First-principles data

crystal; symmetry; system; method; cell volume per atom [A^3/atom]; expt.
Cd1 O3 Zn2; Imm2, orthorhombic; -; PBE+D4; 13.5; -
Cu2AuAl; F-43m; -; PET-MAD-S 1.6 (machine-learned potential); 13.7; -
Cr2 Fe2 O7; C2/m, monoclinic; -; PBE+U; 12.1; -
Mo3 N4 Nb1; P-6m2, hexagonal; P-6m2 atomic arrangement with 6% mixed pairs; DFT-r2SCAN; 10.2; -
Hf1 Pt1 S2 Se2; P3m1, trigonal; -; r²SCAN+rVV10; 22.0; -
La2 Ni1 O6 V1; P4/mmm, tetragonal; -; PET-OMat-S (machine-learned potential); 12.1; -
YHg; Pm-3m; -; PET-OMAD-S (machine-learned potential); 24.6; volume 24.96 Å³/atom (diffraction)
Al1 As1 Ga5 P5; Cm, monoclinic; at a pressure of 1 GPa; DFT (LDA); 20.0; -
O7 Sr2 Ta2; Fd-3m, cubic; -; DFT-PBE; 14.1; O7 Sr2 Ta2 (Cmc21): volume 13.84 Å³/atom (diffraction)
Ag3 Al2 Cu3; R-3m, rhombohedral; -3.6% (0001) biaxial strain; EAM (force field); 14.8; -
ordered Cd0.5Hg0.5Se; P-4m2, tetragonal; +1% (001) biaxial strain; revPBE; 31.6; -
ordered Sn0.125Si0.875; Amm2, orthorhombic; -; CHGNet 0.3.0 (machine-learned potential); 22.2; -
Ti2Nb2MoN5; Cm; +2.4% biaxial strain in the (001) plane; DFT-PBEsol; 10.2; -
O6 Pb2 Sb1 Sc1; P4/mmm, tetragonal; at a pressure of 4 GPa; DFT-PBE; 13.4; -
Al1 P1; P-6m2, hexagonal; -; GFN1-xTB (tight binding); 18.2; -
ordered Ge0.75Sn0.25Se0.875Te0.125; Pm, monoclinic; -; DFT (LDA); 23.2; -